Formula, Symmetry, Case, Theory, Remark, Result, measured
ordered Mg0.5Zn0.5O, I-42d, ε_biax = +1% in the (100) plane, GGA-PBEsol, -, total energy per atom referenced to zero strain 0.622 meV per atom; average in-plane stress (tensile positive) 0.892 GPa, -
ordered Ba0.5Ca0.5FCl, P4mm, -, SevenNet-0 (machine-learned potential), -, C44 10.30 GPa; Poisson's ratio (Voigt–Reuss–Hill average) 0.348; polycrystalline P-wave velocity 4.157 km/s; isotropic aggregate VS 2.009 km/s; Debye temperature from elastic constants 244.2 K, -
RuFe4, Fmmm, +1.8% shear strain between [001] and [100], GGA-PBEsol, -, mean nearest-neighbour (NN) spacing 2.399 Å; min. Fe–1NN distance 2.374 Å; longest center-to-vertex distance in the Fe coordination polyhedron 2.950 Å, -
Na2O3Zn2, P4_32_12, ε_biax = +1% in the (100) plane, r²SCAN, -, cell volume per atom 13 A^3/atom, unstrained Na2O3Zn2 (P21/c): volume 12.91 Å³/atom (diffraction)
SrSbSe2F, P4/nmm, +1.2% biaxial strain in the (001) plane, revPBE+D3(BJ), -, cell volume per atom 24 A^3/atom, -
CdN2Sn, P-4m2, -, PET-OMat-S (machine-learned potential), without LO-TO splitting, highest optical phonon frequency at Γ 541 cm^-1, -
Nb2O5, P2/m, -3% [010] uniaxial strain, PET-OMat-S (machine-learned potential), -, cell volume per atom 14 A^3/atom, unstrained Nb2O5 (C2/c): volume 11.91 Å³/atom (diffraction)
Zr5Si3, I4/mcm, -, optB88-vdW, doubtful: it includes the strain energy of another functional's geometry, E_form -0.8 eV atom⁻¹, "Zr5Si3 (P63/mcm): formation enthalpy -613 kJ/mol, or -0.794 eV/atom"
fcc W, -, -, GGA-PBE, doubtful: the cell is unstable against strain in DFT, C11 74.05 GPa; C12 389.7 GPa; C44 -140.2 GPa, -
GaInTe3, R3c, -, GGA-PBEsol, doubtful: it includes the strain energy of another functional's geometry, E_form -0.1 eV atom⁻¹, -
NbO5Ta, P2/m, "[001], [010] shear strain component = +1.5%", PET-OMat-S (machine-learned potential), -, total energy per atom referenced to zero strain -0.037 meV per atom; τ 0.545 GPa, -
wurtzite GaN, -, -, GGA-PBE, -, softest optical mode frequency at q = 0 (negative if unstable) 137.6 cm^-1; ⟨ε∞⟩ 5.984; static refractive index n(0) averaged over directions 2.446, "electronic permittivity 5.35 (hexagonal, 298 K), refractive index 2.33 (wurtzite, visible range)"
NbZrO4, P-4m2, +1.2% biaxial strain in the (001) plane, SevenNet-0 (machine-learned potential), -, total energy per atom referenced to zero strain 4.213 meV per atom; average in-plane stress (tensile positive) 4.891 GPa, -
GeN8PbSi4, I-4, -, PBE0, -, calculated bandgap 3.8 eV, -
GaSb3Se2Te4, Cm, -, GGA-PBEsol, -, E_form -0.2 eV atom⁻¹, -
B6Eu3Fe2Rh6, Fmmm, -, PBE+U, -, maximum site-projected spin moment 6.700 μB, -